First-principles data

1. AlGaNSb (Pmc2$_1$): PBEsol formation energy from the elements -0.27 eV atom⁻¹
2. pyrite-type iridium(IV) oxide: r2SCAN formation energy from the elements -0.86 eV atom⁻¹ [experiment: IrO2 (P42/mnm): formation enthalpy -57.4 kcal/mol, or -0.83 eV/atom (298 K)]
3. C$_5$Hf$_2$V$_2$W (R$\bar{3}$m): r2SCAN+rVV10 (remark: doubtful: it includes the strain energy of another functional's geometry) formation energy from the elements -0.65 eV atom⁻¹
4. CoPt3GeSi3 (Pm): r2SCAN (remark: doubtful: it includes the strain energy of another functional's geometry) formation energy from the elements -0.58 eV atom⁻¹
5. MoN$_2$Zr (P$\bar{6}$m2): PBEsol formation energy from the elements -1.07 eV atom⁻¹
6. CsP$_2$Ti$_2$ (I4/mmm): PBEsol (remark: doubtful: it includes the strain energy of another functional's geometry) formation energy from the elements -0.81 eV atom⁻¹
7. O$_6$PbSrTi$_2$ (P4/mmm): SevenNet-0 (machine-learned potential) formation energy from the elements -2.76 eV atom⁻¹
8. C$_5$Nb$_2$Zr$_3$ (I4/mmm): WC (remark: doubtful: it includes the strain energy of another functional's geometry) formation energy from the elements -0.82 eV atom⁻¹
9. CN$_3$Ti$_4$ (C2/m): PBE formation energy from the elements -1.56 eV atom⁻¹
10. AgAu$_2$Co (C2/m): PBEsol formation energy from the elements 0.23 eV atom⁻¹
11. MgCuBi (P4/nmm): PET-OMat-S (machine-learned potential) formation energy from the elements -0.04 eV atom⁻¹
12. Li2HgGeO4 (C2221): PBE (remark: doubtful: it includes the strain energy of another functional's geometry) formation energy from the elements -1.53 eV atom⁻¹
13. BeNa$_2$O$_4$Si (Pc): PBE (remark: doubtful: it includes the strain energy of another functional's geometry) formation energy from the elements -2.40 eV atom⁻¹
14. Al$_3$Cu$_2$Ir (Fmm2): MACE-MPA-0 (machine-learned potential) formation energy from the elements -0.26 eV atom⁻¹
15. NiFe (P4/nmm), started as P4/nmm: PBE formation energy from the elements -0.02 eV atom⁻¹
16. GeSb$_2$Se$_4$ (R3m): LAK (remark: doubtful: it includes the strain energy of another functional's geometry) formation energy from the elements -0.12 eV atom⁻¹
17. NiPdSi$_2$ (P2$_1$/m): r2SCAN (remark: doubtful: it includes the strain energy of another functional's geometry) formation energy from the elements -0.47 eV atom⁻¹
18. LiAgGa2S4 (I-42m): PET-OMat-S+D3(BJ) (machine-learned potential) formation energy from the elements -0.84 eV atom⁻¹
19. Y2TiAlO6 (P4/mmm): PBE formation energy from the elements -3.03 eV atom⁻¹
20. SiC4 (R3m): PBE formation energy from the elements 0.36 eV atom⁻¹
21. Co$_3$Pd (Fm$\bar{3}$m): PBE (remark: doubtful: it includes the strain energy of another functional's geometry) formation energy from the elements 0.20 eV atom⁻¹
22. Ba$_6$LiN$_2$Na (P$\bar{6}$m2): MACE-MPA-0 (machine-learned potential) formation energy from the elements -0.27 eV atom⁻¹
23. In$_4$N$_5$Y (Immm): LDA (remark: doubtful: it includes the strain energy of another functional's geometry) formation energy from the elements -0.39 eV atom⁻¹
24. potassium azide (KN$_3$) (P4/mmm): PET-OMAD-S (machine-learned potential) formation energy from the elements -0.24 eV atom⁻¹ [experiment: KN3 (I4/mcm): formation enthalpy 1.381 kJ/mol (thermochemical measurement)]